GGA-PBE run on WSn2 (space group P6422) finished: mean atomic volume = 19.9 A^3/atom
GGA-PBEsol run on CsLaNb2O7 (space group P4/mmm), +0.75% uniaxial strain along [001] finished: mean atomic volume = 15.5 A^3/atom; vs experiment: unstrained CsLaNb2O7 (P4/mmm): volume = 15.49 Å³/atom (296 K, diffraction)
SevenNet-l3i5 (machine-learned potential) run on Ag2Cu2PF (space group P4mm), at 15 GPa finished: mean atomic volume = 12.9 A^3/atom
GGA-PBEsol run on GaBP2 (space group R3m), -1% uniaxial strain along [0001] finished: mean atomic volume = 15.5 A^3/atom
GGA-PBE run on Ge2Si3O10 (space group C2), +0.5% biaxial strain in the (001) plane finished: mean atomic volume = 22.2 A^3/atom
MACE-MPA-0 (machine-learned potential) run on CrFeAs2 (space group P-3m1) (remark: doubtful: it relaxed to a cell whose proportions differ from the given one's by over 8%) finished: mean atomic volume = 15.1 A^3/atom
GGA-PBEsol run on Li2TaNbO6 (space group R-3), +2% biaxial strain in the (0001) plane finished: mean atomic volume = 10.8 A^3/atom
PET-OMat-S (machine-learned potential) run on Sr2InSbN4 (space group C2/m), +0.75% biaxial strain in the (001) plane finished: mean atomic volume = 15.0 A^3/atom
PET-MAD-S 1.6 (machine-learned potential) run on Sn (space group Ia-3), +2% uniaxial strain along [001] finished: mean atomic volume = 32.5 A^3/atom; vs experiment: unstrained Sn (I41/amd): volume = 27.06 Å³/atom (298 K, diffraction)
rigid-ion Morse (force field) run on SnGe2SiO8 (space group P-1), +1% biaxial strain in the (001) plane finished: mean atomic volume = 9.8 A^3/atom
PET-OMat-S+D3(BJ) (machine-learned potential) run on Hf2ZrTiO8 (space group C222), +1.5% biaxial strain in the (001) plane finished: mean atomic volume = 13.6 A^3/atom
GGA-PBEsol run on LaNbS4 (space group I-4m2), at 3 GPa finished: mean atomic volume = 25.8 A^3/atom
r²SCAN run on LaYGa2O6 (space group I-42m) finished: mean atomic volume = 11.3 A^3/atom
GGA-PBEsol run on Sr2HfTiO6 (space group P4/mbm) finished: mean atomic volume = 12.7 A^3/atom
GGA-PBE run on Ag2PdSn (space group Pm), +1% biaxial strain in the (001) plane finished: mean atomic volume = 18.4 A^3/atom
r2SCAN+rVV10 run on MoReS6 (space group P4/m) finished: mean atomic volume = 20.4 A^3/atom
PET-OMat-S+D3(BJ) (machine-learned potential) run on Zn8S5Se3 (space group P3m1) finished: mean atomic volume = 20.6 A^3/atom
GGA-PBE run on La2AlLuO6 (space group Pm) finished: mean atomic volume = 16.8 A^3/atom
PBE+U run on Gd2Ru12As7 (space group P-3) finished: mean atomic volume = 15.9 A^3/atom
GGA-PBE run on BaCa2PAs (space group P4mm) finished: mean atomic volume = 36.7 A^3/atom
GGA-PBEsol run on Pb3CdSn2Te6 (space group Cmmm) finished: mean atomic volume = 31.4 A^3/atom
GGA-PBE run on Rb2MnSe2 (space group Ibam), -1.2% biaxial strain in the (100) plane finished: mean atomic volume = 33.9 A^3/atom; vs experiment: unstrained Rb2MnSe2 (Ibam): volume = 33.13 Å³/atom (diffraction)
PET-OMat-S (machine-learned potential) run on InAlPSb (space group P3m1) finished: mean atomic volume = 28.0 A^3/atom
GGA-PBEsol run on ZrTi3Si4 (space group Pmmm), -1% uniaxial strain along [100] finished: mean atomic volume = 15.0 A^3/atom